{"formula": "alpha-Ga₂O₃", "sg": "R-3c, no. 167", "case": "uniaxially strained by +4.5% along [1-100], zero transverse strain", "xc": "PBEsol", "static dielectric constant": 17.9, "experiment": "Ga2O3 (alpha, corundum, R-3c): static permittivity = 12.14 (film, in the basal plane, 300 K, infrared ellipsometry with LST relation)"}
{"formula": "cubic BTaO₄", "sg": "F-43m, no. 216", "xc": "LDA", "electron effective mass [electron masses]": 0.66}